Calculated properties

DFT-r2SCAN run on Sc2SbS (space group P63/mmc) finished: shear modulus = 55 GPa, Young's modulus = 136 GPa
DFT-r2SCAN run on copper selenophosphate (Cu3PSe4) (space group I-42m) finished: shear modulus = 30 GPa, Young's modulus = 79 GPa
DFT-r2SCAN run on GeSi7O16 (space group Immm) finished: shear modulus = 214 GPa, Young's modulus = 518 GPa
r2SCAN+rVV10 run on HfO2 (space group P42/nmc) finished: shear modulus = 74 GPa, Young's modulus = 199 GPa [experiment: HfO2 (P21/c): shear modulus = 109.2 GPa (powder, sonic resonance at room temperature); HfO2 (monoclinic, P21/c): Young's modulus = 240 GPa (298 K)]
DFT-r2SCAN run on Ag2GeTe2Se (space group Cc) finished: shear modulus = 13 GPa, Young's modulus = 33 GPa
DFT-r2SCAN run on Ti4Rh7Si6 (space group Im-3m) finished: shear modulus = 99 GPa, Young's modulus = 256 GPa
DFT-r2SCAN run on FeB-type HfB (space group Pnma) finished: shear modulus = 175 GPa, Young's modulus = 407 GPa
DFT-r2SCAN run on TaNbO4 (space group I4_1) finished: shear modulus = 92 GPa, Young's modulus = 244 GPa
DFT-r2SCAN run on magnesium orthovanadate (Mg3V2O8) (space group R-3m) finished: shear modulus = 71 GPa, Young's modulus = 179 GPa
DFT-r2SCAN run on Y2B4C (space group Pbam) finished: shear modulus = 122 GPa, Young's modulus = 293 GPa
r2SCAN+U run on NiV2Te2O10 (space group P-1) finished: shear modulus = 56 GPa, Young's modulus = 133 GPa
r2SCAN+rVV10 run on Cu2BeSiTe4 (space group I-4) finished: shear modulus = 33 GPa, Young's modulus = 84 GPa
DFT-r2SCAN run on Sr2Ge3O8 (space group P63mc) finished: shear modulus = 31 GPa, Young's modulus = 85 GPa
DFT-r2SCAN run on Rh2MoO6 (space group P4_2/mnm) finished: shear modulus = 69 GPa, Young's modulus = 189 GPa
r2SCAN+U run on NiTiF6 (space group R-3) finished: shear modulus = 34 GPa, Young's modulus = 68 GPa
DFT-r2SCAN run on Ba4InSbO8 (space group Cmmm) finished: shear modulus = 52 GPa, Young's modulus = 133 GPa